Q: What does DFT (r2SCAN) give for orthorhombic Ag<sub>4</sub>NiMgSi<sub>2</sub>S<sub>8</sub> in Amm2, No. 38?
A: The magnetization M is 0.12 Bohr magnetons per atom.

Task: estimate the DFT (r2SCAN) result for rhombohedral sodium beryllium zinc phosphide (NaBe<sub>2</sub>Zn<sub>2</sub>P<sub>3</sub>) in R3m, No. 160 (ordered R3m structure with 50% unlike-atom pairs).
Answer: volume per atom 16.5 Å³ per atom

Task: estimate the revTPSS result for orthorhombic intermetallic VRh in Cmmm, No. 65 (-2.25% axial strain along [010] at fixed cross-section).
Answer: theoretical electronic band gap 0.00 eV

Task: estimate the DFT (r2SCAN) result for tetragonal molybdenum silicide (Mo<sub>3</sub>Si<sub>2</sub>) in P4/mbm, No. 127.
Answer: volume per atom 14.2 Å³ per atom

Q: What does WC give for tetragonal barium lanthanum titanium oxide (BaLaTi<sub>2</sub>O<sub>5</sub>) in P4/mmm, No. 123?
A: The electronic DOS in a window of about ±0.2 eV centered on the Fermi energy is 0.379 states/eV per atom.

Task: estimate the r2SCAN+rVV10 result for Sr2AlNbO6 in Fm-3m.
Answer: volume per atom 11.7 Å³ per atom

Task: estimate the mBJ result for monoclinic lanthanum yttrium lutetium oxide (LaY<sub>2</sub>Lu<sub>3</sub>O<sub>9</sub>) in Cm, No. 8.
Answer: theoretical min. direct gap 5.019 eV

Task: estimate the r2SCAN+D3(BJ) result for C3H20N4O10 in Fmm2 (at 2 GPa).
Answer: d<sub>max</sub> from O to its first coordination shell 1.286 Å and volume change -5.795 %

Q: What does hybrid DFT (HSE06) give for orthorhombic HfYNO<sub>2</sub> in I2<sub>1</sub>2<sub>1</sub>2<sub>1</sub>, No. 24 (at a pressure of 5 GPa)?
A: The volume per atom is 12.6 Å³ per atom.

Task: estimate the DFT (r2SCAN) result for orthorhombic barium strontium hafnium oxide (Ba<sub>2</sub>SrHf<sub>3</sub>O<sub>9</sub>) in Cmmm, No. 65 (remark: doubtful: it includes the strain energy of another functional's geometry).
Answer: E<sub>form</sub> -3.74 eV atom⁻¹

Q: What does optB88-vdW give for trigonal Nb<sub>2</sub>CSe<sub>2</sub> in P-3m1, No. 164?
A: The volume per atom is 17.7 Å³ per atom.

Q: What does hybrid DFT (HSE06) give for InB3PBi3 in Pmm2?
A: The theoretical electronic band gap is 0.00 eV.

Q: What does DFT (LDA) give for orthorhombic intermetallic CoPt<sub>2</sub>Cu<sub>3</sub> in Pmmm, No. 47 (+1.5% isotropic strain within the (001) plane)?
A: The electronic DOS in a window of about ±0.2 eV centered on the Fermi energy is 0.738 states/eV per atom, the spin polarization P close to the Fermi level is -45.28 %, the largest atomic spin magnetic moment is 1.775 μB, the uniaxial magnetocrystalline anisotropy constant K<sub>u</sub> (positive for easy axis) is 1.291 MJ/m³, the orbital magnetic moment μ<sub>L</sub> of the most magnetic species is 0.013 μB and the E<sub>strained</sub> − E<sub>unstrained</sub> is 6.179 meV atom⁻¹.

Task: estimate the hybrid DFT (HSE06) result for tetragonal Ta<sub>2</sub>Sc<sub>3</sub>N<sub>5</sub>O<sub>2</sub> in I4/mmm, No. 139.
Answer: theoretical min. direct gap 1.161 eV

Task: estimate the DFT-PBEsol result for tetragonal zirconium molybdenum silicide (Zr<sub>5</sub>MoSi<sub>4</sub>) in P4/m, No. 83.
Answer: electronic DOS in a window of about ±0.2 eV centered on the Fermi energy 0.469 states/eV per atom

Task: estimate the DFT (LDA) result for a sheet of Nb2S3Te (-1.6% uniaxial strain along a shortest lattice vector) (remark: doubtful).
Answer: workfunction 5.93 eV

Task: estimate the HISS result for MnRhNiAl in Pmmm (remark: doubtful: it relaxed to a cell whose proportions differ from the given one's by over 8%).
Answer: theoretical electronic band gap 0.00 eV

Q: What does EAM (force field) give for orthorhombic intermetallic CoPdFe in Imm2, No. 44?
A: The min. optical phonon freq. at Γ (imag. as negative) is 135.5 cm-1.

Task: estimate the hybrid DFT (HSE06) result for monoclinic Sn<sub>3</sub>Mg<sub>3</sub>Se<sub>2</sub>Te<sub>4</sub> in C2/m, No. 12 (+1% axial strain in the [001] direction).
Answer: a-axis lattice constant 18.56 Å, b-axis length 4.266 Å, c 8.725 Å, ρ 5.437 g/cc, average nearest-neighbor distance 2.902 Å and minimum distance from Te to its nearest neighbors 2.942 Å

Q: What does DFT-PBEsol give for tetragonal strontium calcium zirconium oxide (Sr<sub>3</sub>CaZr<sub>4</sub>O<sub>12</sub>) in P-42m, No. 111?
A: The volume per atom is 13.6 Å³ per atom.

Q: What does DFT-PBEsol give for tetragonal ordered CdSe<sub>0.2</sub>Te<sub>0.8</sub> in I-4, No. 82?
A: The hole effective mass m<sub>h</sub>* harmonically averaged over directions is 0.135 mₑ.

Task: estimate the DD-r2SCANH result for orthorhombic yttrium aluminum gallium nitride (YAl<sub>2</sub>GaN<sub>4</sub>) in Cmmm, No. 65.
Answer: theoretical min. direct gap 3.808 eV

Task: estimate the r2SCAN+D4 result for Li4CdN2 in C2/m (+1.2% biaxial strain in the (0001) plane).
Answer: strong-absorption onset (α = 10 μm⁻¹) 2.272 eV, reflectance R at λ = 589 nm 27.82 %, 589 nm refractive index 3.216, 193 nm refractive index 1.415 and 193 nm extinction coefficient 1.100

In the lab, Mn2As2O7 (C2/m) shows a volume of 12.57 Å³/atom (295 K, diffraction).
Task: estimate the DFT (r2SCAN) result for Mn2As2O7 in C2/m (spins alternating (001) planes).
Answer: volume per atom 12.7 Å³ per atom

Q: What does rev-vdW-DF2 give for Bi3SbS2Te4 in R3m?
A: The volume per atom is 31.0 Å³ per atom.

Task: estimate the DFT-PBEsol result for orthorhombic GaInPSb in P222<sub>1</sub>, No. 17 (+1% isotropic strain within the (001) plane).
Answer: volume per atom 27.1 Å³ per atom

Q: What does DFT (r2SCAN) give for trigonal WVCN in P3m1, No. 156 (+1.6% axial strain in the [1-100] direction)?
A: The mean transverse strain ε<sub>trans</sub> is -0.423 %.

Task: estimate the hybrid DFT (HSE06) result for LiNbCoAl in F-43m.
Answer: theoretical electronic band gap 0.99 eV

Q: What does MACE-MPA-0 (machine-learned potential) give for tetragonal intermetallic Zr<sub>2</sub>VAg in P4/mmm, No. 123?
A: The elastic modulus C<sub>44</sub> is 30.01 GPa, the polycrystalline Poisson's ratio ν (Hill average) is 0.397, the longitudinal wave speed c<sub>L</sub> in a polycrystal is 3.981 km s⁻¹, the polycrystalline transverse sound velocity is 1.647 km s⁻¹ and the Debye characteristic temperature from elastic data is 206.5 K.

Q: What does GW (G₀W₀@r2SCAN) give for rhombohedral sodium lithium tantalum oxide (NaLiTa<sub>2</sub>O<sub>6</sub>) in R3, No. 146 (ordered R3 structure with 23% unlike-atom pairs)?
A: The theoretical electronic band gap is 4.56 eV.

Experimentally, C18H10Cl2O2S2 (P-1) has a volume of 11.20 Å³/atom (130 K, diffraction).
Task: estimate the PET-MAD-S 1.6+D3(BJ) (machine-learned potential) result for C18H10Cl2O2S2 in P-1.
Answer: volume per atom 11.1 Å³ per atom

Task: estimate the BEEF-vdW result for tetragonal platinum copper phosphide (Pt<sub>5</sub>CuP) in P4/mmm, No. 123 (-1.2% axial strain in the [100] direction).
Answer: electronic DOS in a window of about ±0.2 eV centered on the Fermi energy 0.798 states/eV per atom, E<sub>strained</sub> − E<sub>unstrained</sub> 0.808 meV atom⁻¹ and longitudinal stress in uniaxial tension (+) or compression (−) -1.362 GPa